Simulation summary

When La2Ti2O7 (P21) is measured, the volume is 12.65 Å³/atom (diffraction). PET-MAD-S 1.6 (machine-learned potential) gives pyrochlore lanthanum dititanate [No. 227] an average volume per atom of 12.9 Å^3/atom.